Calculated properties

At the DFT-HSE06 level, Ta2PtPd (Amm2) (remark: without LO-TO splitting) shows a top zone-centre optical mode of 207 cm-1.

According to DFT-PBEsol, Cs2GeP2 (Ibam) (-3.6% biaxial strain in the (100) plane) (remark: without LO-TO splitting) has a top zone-centre optical mode of 370 cm-1.

According to DFT-r2SCAN, Co5Pd (P-3m1) (at 15 GPa) (remark: without LO-TO splitting) has a top zone-centre optical mode of 316 cm-1.

At the HISS level, TiNi (P4/nmm) (remark: without LO-TO splitting) shows a top zone-centre optical mode of 265 cm-1.

According to DFT-HSE06, CdAu2Al (P4/mmm) (remark: without LO-TO splitting) has a top zone-centre optical mode of 167 cm-1.

At the PBEsol+D3 level, Ba2CdTe2F2 (P-4m2, No. 115) (remark: without LO-TO splitting) shows a top zone-centre optical mode of 263 cm-1.

At the optPBE-vdW level, TaPd2 (Immm, No. 71) (+3.6% biaxial strain in the (001) plane, other dimensions held) (remark: without LO-TO splitting) shows a top zone-centre optical mode of 180 cm-1.

At the DFT-r2SCAN level, HgAl2SeTe3 (P1) (remark: without LO-TO splitting) shows a top zone-centre optical mode of 349 cm-1.

At the DFT (LDA) level, Sc2SbTe (P4/mmm, No. 123) (remark: without LO-TO splitting) shows a top zone-centre optical mode of 232 cm-1.

At the MACE-MPA-0 (machine-learned potential) level, AlB3As4 (R3m, No. 160) (at 8 GPa) (remark: without LO-TO splitting) shows a top zone-centre optical mode of 559 cm-1.

Measurements on MoTe2 (P63/mmc) find a highest zone-centre phonon of 290 cm⁻¹ (micro-Raman). At the r2SCAN+rVV10 level, hexagonal MoTe2 (remark: without LO-TO splitting) shows a top zone-centre optical mode of 293 cm-1.

According to r2SCAN+D4, Be2PN3 (Cmc21, No. 36) (at 10 GPa) (remark: without LO-TO splitting) has a top zone-centre optical mode of 1074 cm-1.

At the DFT-PBEsol level, Au3Cu5 (Cmmm, No. 65) (at 6 GPa) (remark: without LO-TO splitting) shows a top zone-centre optical mode of 232 cm-1.

At the DFT-r2SCAN level, Ca2LaNbO6 (C2/m, No. 12) (remark: without LO-TO splitting) shows a top zone-centre optical mode of 754 cm-1.

At the PET-MAD-S 1.6 (machine-learned potential) level, ZnCd2Al2Te6 (P1, No. 1) (remark: without LO-TO splitting) shows a top zone-centre optical mode of 307 cm-1.

According to PET-OMAD-S (machine-learned potential), ZrNbC (R3m) (remark: without LO-TO splitting) has a top zone-centre optical mode of 607 cm-1.

At the DFT-PBEsol level, AgCu6Si (P-6m2) (remark: without LO-TO splitting) shows a top zone-centre optical mode of 260 cm-1.

According to DFT-PBEsol, RbKBaSrBr6 (R3, No. 146) (on the lattice of RbKBaSrI6) (remark: without LO-TO splitting) has a top zone-centre optical mode of 117 cm-1.

At the rev-vdW-DF2 level, HfSn2S6 (P-3m1, No. 164) (remark: without LO-TO splitting) shows a top zone-centre optical mode of 345 cm-1.

According to DFT-HSE06, HfPd (P4/nmm, No. 129) (remark: without LO-TO splitting) has a top zone-centre optical mode of 161 cm-1.

At the DFT-PBEsol level, MgHgZn3S5 (R3m, No. 160) (on the lattice of CdHgZn3S5) (remark: without LO-TO splitting) shows a top zone-centre optical mode of 376 cm-1.

According to r2SCAN+D3(BJ), InSbSe3 (Cmc21, No. 36) (-3% uniaxial strain along [100]) (remark: without LO-TO splitting) has a top zone-centre optical mode of 232 cm-1.

When SrO (Fm-3m) is measured, the highest zone-centre phonon is 224 cm⁻¹. At the r2SCAN+D3(BJ)-ATM level, rock-salt SrO (Fm-3m) (remark: without LO-TO splitting) shows a top zone-centre optical mode of 220 cm-1.

According to DFT-r2SCAN, Nb2W5 (R-3m, No. 166) (+0.5% biaxial strain in the (0001) plane) (remark: without LO-TO splitting) has a top zone-centre optical mode of 244 cm-1.

According to SevenNet-0 (machine-learned potential), Nb2CuCS2 (P3m1) (at 2.5 GPa) (remark: without LO-TO splitting) has a top zone-centre optical mode of 444 cm-1.

Measurements on unstrained GeO2 (P3121) find a highest zone-centre phonon of 960 cm⁻¹ (Raman). According to DFT (LDA), alpha-quartz GeO2 (P3121, No. 152) (+3% biaxial strain in the (0001) plane, other dimensions held) (remark: without LO-TO splitting) has a top zone-centre optical mode of 870 cm-1.

At the DFT-r2SCAN level, YNi4Ge (Cmmm, No. 65) (remark: without LO-TO splitting) shows a top zone-centre optical mode of 312 cm-1.

At the MACE-MPA-0 (machine-learned potential) level, anti-rutile Ti2N (remark: without LO-TO splitting) shows a top zone-centre optical mode of 565 cm-1.

In the lab, unstrained MgO (rocksalt, Fm-3m) shows a highest zone-centre phonon of 401 cm⁻¹ (powder, IR absorption). According to DFT (LDA), MgO (+3% shear strain between [001] and [110]) (remark: without LO-TO splitting) has a top zone-centre optical mode of 417 cm-1.

At the DFT-r2SCAN level, Fr5CuO2Te (P4/mmm) (-3% biaxial strain in the (110) plane, other dimensions held) (remark: without LO-TO splitting) shows a top zone-centre optical mode of 633 cm-1.

According to DFT-PBEsol, Mo2Pd5Ir (Amm2, No. 38) (+3.38% shear strain between [100] and [001]) (remark: without LO-TO splitting) has a top zone-centre optical mode of 234 cm-1.

At the rev-vdW-DF2 level, RuAl2 (Fddd) (-0.5% biaxial strain in the (100) plane) (remark: without LO-TO splitting) shows a top zone-centre optical mode of 461 cm-1.